TiS2 (P-3m1): calculated and measured properties

### Band gap
| source | value | notes |
|---|---|---|
| experiment | 0.7 eV | optical gap, C6 (CdI2 type), 298 K, near-stoichiometric, slightly Ti-rich |
| LDA (VWN) | 0.00 eV | calculated |
| LDA+SOC | 0.00 eV | calculated |
| DFT (PBE) | 0.00 eV | calculated |
| r2SCAN+rVV10 | 0.15 eV | calculated |
| HSE06 hybrid DFT | 0.71 eV | calculated |
| vdW-DF-C09 | 0.00 eV | calculated |
| optB86b-vdW | 0.00 eV | calculated |
| evGW0 | 0.95 eV | calculated |
| DD-RSH-CAM | 0.76 eV | calculated |
| r2SCAN meta-GGA | 0.22 eV | calculated |
| DFT-LDA | 0.00 eV | calculated |
| RPBE | 0.00 eV | calculated |
| DFT (PBEsol) | 0.00 eV | calculated |
| PW91 | 0.00 eV | calculated |

### Electronic dielectric constant
| source | value | notes |
|---|---|---|
| experiment | 13.7 | in the basal plane, infrared reflectivity |
| r2SCAN meta-GGA | 14.87 | calculated |

### Formation energy
| source | value | notes |
|---|---|---|
| experiment | -407 kJ/mol, or -1.406 eV/atom | formation enthalpy, powder, thermochemical tables of Kubaschewski et al. |
| experiment | -426.9 kJ/mol, or -1.475 eV/atom | formation enthalpy, powder, combustion calorimetry |
| r2SCAN meta-GGA | -1.497 eV/atom | calculated |
| r2SCAN+rVV10 | -1.598 eV/atom | calculated |
| optB88-vdW | -1.64 eV/atom | calculated |
| DFT (PBE) | -1.305 eV/atom | calculated |
| HSE06+D3 | -1.469 eV/atom | calculated |
| DFT-LDA | -1.552 eV/atom | calculated |
| PBE+D3(BJ) | -1.429 eV/atom | calculated |
| rev-vdW-DF2 | -1.475 eV/atom | calculated |